Computed values

Formula  Symmetry  Theory  Remark  Result  experiment
MgMnCd2  Fm-3m  r2SCAN  -  average volume per atom 19.1 Å³/atom  -
NbSn2  Fddd, orthorhombic  PBE  -  formation energy -0.13 eV atom⁻¹  -
KCuMnO4  P21/m  r2SCAN+U  the magnetic order is undecided  largest atomic magnetic moment 2.61 μB; J_s 0.13 T; energy of the lowest non-ferromagnetic order relative to the ferromagnetic state -30 meV per magnetic atom  -
PdF2  Pbca, orthorhombic  HSE06  -  average volume per atom 14.7 Å³/atom  PdF2 (P42/mnm): volume = 13.64 Å³/atom (diffraction)
Ba4SnTeS4  P21/m, monoclinic  r2SCAN  -  formation energy -1.98 eV atom⁻¹  -
K3P  P63/mmc, hexagonal  an optimally tuned hybrid  -  computed E_gap 1.23 eV  -
Fe3CrO6  C2, monoclinic  r2SCAN linear response  -  spin-wave stiffness D from linear response 574 meV Å²  -
FeNi2Pt  P4/mmm, tetragonal  r2SCAN+rVV10  -  largest atomic magnetic moment 3.35 μB; J_s 1.28 T; magnitude of the spin polarization at the Fermi level 54 %; energy of the lowest non-ferromagnetic order relative to the ferromagnetic state 87 meV per magnetic atom  -